Calculated properties

1. B2 ZnAu: DFT (PBE) density of states within about 0.2 eV of the Fermi level 0.241 states/eV per atom, mean Fermi velocity 15.22 10⁵ m/s
2. LiGa in Fd-3m: SevenNet-l3i5 (machine-learned potential) volume 15.3 Å³/atom; vs lab value: volume = 14.67 Å³/atom (diffraction)
3. D023 ZrAl3 in I4/mmm: r2SCAN meta-GGA density of states within about 0.2 eV of the Fermi level 0.253 states/eV per atom
4. Al5Ga3Te4Se4, nanosheet, biaxial in-plane strain ε = -1.6%: HSE06@PBE (remark: doubtful) electron affinity 3.47 eV
5. NiZn in R-3m, initialized in the CuPt-type phase: DFT (PBE) calculated band gap 0.00 eV
6. YAgOS in R3m: DFT (PBE) calculated band gap 0.99 eV
7. SrMn2Si2O7 in Cmcm: PBE+U net moment 0.00 μB/atom
8. InAlP2 in P-4m2, ε_[110] = -1%, uniaxial: PET-OMAD-S+D3(BJ) (machine-learned potential) lowest optical phonon at the zone centre (negative if imaginary) 82.96 cm⁻¹
9. NaGdS2 in R-3m: DFT (PBE) net moment 1.75 μB/atom; vs lab value: saturation moment per atom = 1.8 μB (powder, 0.5 K, SQUID magnetometry)
10. Hg4SSe3 in P3m1, +2.4% biaxial strain in the (0001) plane, other dimensions held: Stillinger-Weber (force field) energy relative to the unstrained cell 12.03 meV/atom, mean in-plane stress, positive in tension 2.818 GPa
11. BST50 (BaSrTi2O6) in Amm2: DFT (PBEsol) volume 12.3 Å³/atom
12. Sn2Ge3Si3 in Pm: PET-OMAD-S (machine-learned potential) bulk modulus 62 GPa
13. cuprous aluminum tetrachloride (CuAlCl4) in P2/m: HSE06 hybrid DFT calculated band gap 3.58 eV; vs lab value: CuAlCl4 (P-42c): optical gap = 4.39 eV (powder, diffuse reflectance)
14. diamond-cubic germanium in Fd-3m: DFT (PBE) Poisson's ratio (Hill average) 0.198, Vickers hardness (empirical estimate) 6.774 GPa, longitudinal speed of sound in a polycrystal 4.859 km/s, transverse speed of sound in a polycrystal 2.982 km/s, elastic Debye temperature 340.1 K; vs lab value: Poisson's ratio = 0.28, microindentation hardness = 7.644 GPa, longitudinal speed of sound = 5400 m/s, transverse speed of sound = 3.26 km/s, Debye temperature = 374 K (diamond, 300 K)
15. BiGaO3 in R-3: SevenNet-0+D3(BJ) (machine-learned potential) (remark: doubtful: it relaxed to a cell whose proportions differ from the given one's by over 8%) lowest optical phonon at the zone centre (negative if imaginary) 97.74 cm⁻¹
16. LiAgTa2O6 in R3, biaxially strained by -0.5% in the (0001) plane: DFT (PBEsol) strain normal to the (0001) plane 0.413 %
17. BaPbZr2O6 in Pmm2, uniaxial [001] strain of +1.6%, laterally clamped: LAK mean electron mass 0.72 m_e
18. In6As5N in P31m, -1.2% biaxial strain in the (0001) plane: r2SCAN meta-GGA energy relative to the unstrained cell 3.651 meV/atom, mean in-plane stress, positive in tension -1.781 GPa
19. MnZnS2 in Cm, biaxially strained by -1% in the (010) plane: DFT-LDA calculated band gap 0.75 eV
20. HfRu2IrO8 in Pmmm: DFT-LDA calculated band gap 0.00 eV
21. clausthalite (lead selenide), biaxially strained by -0.8% in the (001) plane: r2SCAN meta-GGA lowest optical phonon at the zone centre (negative if imaginary) 29.86 cm⁻¹
22. RuPt2NiSi2 in R-3m, 20 GPa: DFT-LDA density 13.74 g/cm³, mean distance to the nearest neighbour 2.416 Å, shortest distance from Ni to its first shell of neighbours 2.304 Å, longest distance from Ni to its first shell of neighbours 2.304 Å, change in volume -14.61 %
23. CdHgTe2 in P3m1, -0.5% uniaxial strain along [11-20]: Stillinger-Weber (force field) volume 33.8 Å³/atom
24. ScInN2 in C2/m, +1.5% biaxial strain in the (001) plane: MACE-MPA-0 (machine-learned potential) volume 12.4 Å³/atom